DFT results

With GGA-PBE, we obtain for TmAu$_{3}$ (Pmmn, #59) a unit cell dimension a of 5.004 angstrom, a lattice constant b of 6.117 angstrom and a lattice constant c of 5.135 angstrom. Measurements on it find a = 5.068, b = 6.03, c = 4.93 Å (diffraction, on the paper's own axes). With HSEsol, we obtain for MnPS$_{3}$ (manganese phosphorus trisulfide) (C2/m, #12) a calculated minimum direct band gap of 3.00 eV. When MnPS3 (C2/m) is measured, the band gap is 3.0 eV. With r2SCAN+D4, we obtain for rock-salt EuS (Fm-3m) a longitudinal acoustic velocity (v$_{L}$) of 4.28 km/s, a transverse elastic wave velocity of 2.62 km/s and a T$_{D}$ of 290 K. As measured, it has a Debye temperature of 276 K (NaCl type, from elastic constants). Calculations on epsilon-FeSi (P213) with r²SCAN yield a longitudinal acoustic velocity (v$_{L}$) of 7.70 km/s, a transverse elastic wave velocity of 4.60 km/s and a T$_{D}$ of 682 K. When FeSi (P213) is measured, the Debye temperature is 690 K (from elastic constants, ultrasonic elastic constants). With r2SCAN+rVV10, we obtain for rocksalt titanium mononitride (Fm$\bar{3}$m, #225) an aggregate shear modulus of 206 GPa, a polycrystalline elastic modulus E of 503 GPa, an isotropic Poisson's ratio of 0.223, an elastic constant C$_{11}$ of 638 GPa, an elastic constant C$_{12}$ of 135 GPa and an elastic constant C$_{13}$ of 135 GPa. When it is measured, the shear modulus is 192 GPa (cubic), the Young's modulus is 350 GPa, the Poisson's ratio is 0.19 (cubic), the C11 is 625 GPa (cubic) and the C12 is 165 GPa (cubic). With GGA-PBEsol, we obtain for CsBi4Te6 (C2/m) a mean atomic volume of 36.1 Å³/atom. Measurements on it find a volume of 36.49 Å³/atom (293 K, diffraction). With vdW-DF-cx, we obtain for CuH (P63mc) a formation energy per atom of 0.14 eV atom⁻¹. Measurements on it find a formation enthalpy of 5.1 kcal/mol (298 K). With r2SCAN+D3, we obtain for CeNiC2 (Amm2) a formation energy per atom of -0.33 eV atom⁻¹. With HSEsol, we obtain for hcp Ho (P63/mmc) (remark: 4f moments left out) a Ho spin magnetic moment m$_{s}$ of 0.36 Bohr magnetons. In the lab, Ho (P63/mmc) shows an ordered moment of 9.5 μB (hexagonal, for Ho, neutron diffraction). With r²SCAN, we obtain for chalcopyrite CuAlSe2 (I-42d) a unit cell dimension a of 5.595 angstrom and a lattice constant c of 11.049 angstrom. In the lab, it shows a = 5.6, c = 10.9 Å (experimental value quoted from Hahn et al.). Calculations on bixbyite yttria (using the r²SCAN-relaxed structure) with HSE yield a calculated band gap of 5.65 eV. As measured, it has a band gap of 5.5 eV. With GGA-PBEsol, we obtain for half-Heusler TiNiSn (F-43m) a mean atomic volume of 16.8 Å³/atom. Experimentally, it has a volume of 17.44 Å³/atom (diffraction). With revPBE, we obtain for Os (osmium) (P6$_{3}$/mmc, #194) a longitudinal acoustic velocity (v$_{L}$) of 5.77 km/s, a transverse elastic wave velocity of 3.42 km/s and a T$_{D}$ of 463 K. Experimentally, it has a longitudinal speed of sound of 5750 m/s, or 5.75 km/s (polycrystal, 293 K), a transverse speed of sound of 3340 m/s, or 3.34 km/s (hcp) and a Debye temperature of 500 K (hexagonal). With r²SCAN, we obtain for pyrite-type SiAs2 (Pa-3) a unit cell dimension a of 6.056 angstrom. In experiments on it, a = 6.023 Å (diffraction). With HSE, we obtain for AlB2-type ZrB2 (P6/mmm) a formation energy per atom of -1.11 eV atom⁻¹. In the lab, ZrB2 (P6/mmm) shows a formation enthalpy of -78 kcal/mol (C32, 298 K). With PBE0, we obtain for CaTe2O5 (P21/c) a mean atomic volume of 17.5 Å³/atom. As measured, it has a volume of 16.87 Å³/atom (293 K, diffraction).